Computed values

K3NaAg2SbBi [Pm]
functional: DFT-HSE06
calculated band gap: 1.27 eV

Pb2Ru [I4/mcm]
functional: DFT (LDA)
calculated band gap: 0.00 eV

Sc3NO3 [P21/m], (010) slab, 7.8 Å film
functional: DFT-HSE06
calculated band gap: 2.75 eV

aluminum monotelluride [C2/m], two-dimensional crystal, 1 layer
functional: HSE06@PBE
calculated band gap: 2.48 eV

GaFeMn2, (110) slab, about 8 Å thick, with Sn for the outermost Ga
functional: DFT-HSE06
calculated band gap: 0.00 eV

FeMnS2 [P-4m2], two-dimensional crystal, 1 layer
functional: HSE06+D3(BJ)
calculated band gap: 0.00 eV

Al3In2As4Sb [Imm2]
functional: B1WC
calculated band gap: 1.45 eV

CuScGe [P-62m]
functional: DFT-HSE06
calculated band gap: 0.00 eV

Ga2SrTe4 [Cccm]
functional: PBE0
calculated band gap: 1.74 eV
experiment: Ga2SrTe4 (I4/mcm): band gap = 0.93 eV (powder, 295 K, diffuse reflectance)

VTi4Ge3 [I4/mcm], (101) slab, 6.6 Å film
functional: DFT-HSE06
calculated band gap: 0.00 eV

WMoZr6N12 [Cm]
functional: DFT-HSE06
calculated band gap: 2.58 eV

Ti6FeCo3Zn2 [I4mm]
functional: DFT-r2SCAN
remark: doubtful
calculated band gap: 0.00 eV

barium magnesium fluoride [Cmc21], (010) slab, 21.9 Å film
functional: HSE12
calculated band gap: 9.11 eV
experiment: bulk BaMgF4 (Cmc21): optical gap = 9.5 eV (absorption onset from transmission and excitation spectra)

Mo3CsS3 [P63/m]
functional: HISS+SOC
calculated band gap: 0.00 eV

Ru2Si [Pnma], (010) slab, 4.0 Å film
functional: BEEF-vdW
calculated band gap: 0.00 eV

indium(III) telluride [R-3c], (0001) slab, 10.0 Å film
functional: TASK
calculated band gap: 0.76 eV
experiment: bulk In2Te3 (sphalerite, high-temperature, F-43m): band gap = 1.0 eV (298 K, approximate)

Mo2WTa3 [P4/mmm], (101) slab, 9.1 Å film
functional: DFT-HSE06
calculated band gap: 0.00 eV

Sn4CdTe5 [I4/m]
functional: DFT (LDA)
calculated band gap: 0.00 eV

Ga3SeS2 [Cm], two-dimensional crystal, 1 layer
functional: HISS
calculated band gap: 3.67 eV

TiTa4NbGe3 [R3]
functional: DFT-PBEsol
calculated band gap: 0.00 eV

AlAgCoTi [P4mm], (110) slab, 16.1 Å film
functional: HSE12s
calculated band gap: 0.00 eV

CoRuTi2Si2 [Pmn21], (100) slab, 5.7 Å film
functional: DFT-r2SCAN
calculated band gap: 0.00 eV

AgAu2SrGe [Imm2], (100) slab, 8.8 Å film
functional: DFT-HSE06
calculated band gap: 0.00 eV

K2CuCoH6 [P-3m1], (11-20) surface, 11.1 Å film
functional: DFT-PBEsol
calculated band gap: 0.93 eV